First-principles data

As measured, unstrained In2S3 (R-3c) has a volume of 21.83 Å³/atom (diffraction). At the DFT (r2SCAN) level, corundum-type In2S3 (biaxial ε∥ = -2%, (11-20) plane) shows a volume of 21.8 Å³ per atom. According to HSE06+D3(BJ), I2Cl (P1) has a volume of 37.7 Å³ per atom. According to hybrid DFT (HSE06), Cu4ZnAl (C2/m) (-1.5% biaxial strain in the (100) plane) has a volume of 12.5 Å³ per atom. When SrSi2 (P4132) is measured, the volume is 23.26 Å³/atom (diffraction). According to DFT-PBEsol, SrSi2 (P4/nmm) has a volume of 23.0 Å³ per atom. According to DFT (r2SCAN), tetragonal Au1 Pd1 Ti1 (I4mm, #107) has a volume of 16.1 Å³ per atom. At the hybrid DFT (HSE06) level, FrRb3Se2 (P-4m2) shows a volume of 46.2 Å³ per atom. At the DFT (r2SCAN) level, orthorhombic Cd2 Hg2 Mg1 S5 (Imm2, #44) shows a volume of 25.1 Å³ per atom. At the DFT-PBEsol level, SbAlO3 (R3m) shows a volume of 11.3 Å³ per atom. In experiments on Ga1 Li1 S2 (Pna21), the volume is 20.01 Å³/atom (diffraction). At the PET-MAD-S 1.6+D3(BJ) (machine-learned potential) level, tetragonal Ga1 Li1 S2 (P-4m2, #115) shows a volume of 19.4 Å³ per atom. Measurements on H2 Li1 N1 (I-4) find a volume of 8.13 Å³/atom (diffraction). At the r2SCAN+D3(BJ) level, tetragonal H2 Li1 N1 (P-421m, #113) shows a volume of 7.2 Å³ per atom. According to SevenNet-l3i5 (machine-learned potential), tetragonal Au2 Cu1 In2 Sb1 (P-4m2, #115) has a volume of 23.5 Å³ per atom. According to hybrid DFT (HSE06), tetragonal Ge1 Si3 (I-42d, #122) (uniaxial [100] strain of +1.5%) has a volume of 20.9 Å³ per atom. According to hybrid DFT (HSE06), trigonal Al1 Ga3 P2 Sb2 (P3m1, #156) (uniaxial [11-20] strain of -2%) has a volume of 24.3 Å³ per atom. According to DFT-PBEsol, trigonal C2 Ti1 Zr1 (P-3m1, #164) has a volume of 11.2 Å³ per atom. According to DFT (r2SCAN), tetragonal As1 Sb1 Y2 (P4/mmm, #123) has a volume of 27.4 Å³ per atom. At the PET-OMAD-S (machine-learned potential) level, rhombohedral Ba2 O6 Sr1 W1 (R-3, #148) shows a volume of 15.6 Å³ per atom. As measured, KInS2 (C2/c) has a volume of 27.91 Å³/atom (diffraction). At the DFT-PBEsol level, KInS2 (I-4m2) shows a volume of 25.5 Å³ per atom. At the r2SCAN+rVV10 level, orthorhombic B4 Mn1 Zr2 (Immm, #71) shows a volume of 11.2 Å³ per atom. At the DFT (LDA) level, orthorhombic Cd1 Na2 S2 Se2 Si1 (Fmm2, #42) shows a volume of 24.8 Å³ per atom. At the DFT-PBEsol level, trigonal Li1 Mg1 Na1 Se2 (P3m1, #156) shows a volume of 22.1 Å³ per atom. At the DFT-PBEsol level, cubic Ge3 P4 (Fd-3m, #227) shows a volume of 19.1 Å³ per atom. According to SevenNet-0 (machine-learned potential), orthorhombic C2 Ge3 Si3 (Pmm2, #25) (at 6 GPa) (remark: doubtful: it relaxed to a cell whose proportions differ from the given one's by over 8%) has a volume of 15.0 Å³ per atom. At the PET-MAD-S 1.6 (machine-learned potential) level, WRu (R3) shows a volume of 15.0 Å³ per atom. According to r2SCAN+SOC, AlInGa2N2As2 (Pm) (+1.5% biaxial strain in the (001) plane) has a volume of 17.6 Å³ per atom.